How well do first-principles methods describe Sr2H3I (P-3m1)?

### Lattice constant c
| source | value | notes |
|---|---|---|
| DFT (r2SCAN) | 7.675 Å | calculated |
| DFT-PBE | 7.717 Å | calculated |
| lab | 7.749 Å | - |

### Lattice constant a
| source | value | notes |
|---|---|---|
| DFT (r2SCAN) | 4.24 Å | calculated |
| DFT-PBE | 4.248 Å | calculated |
| lab | 4.26 Å | - |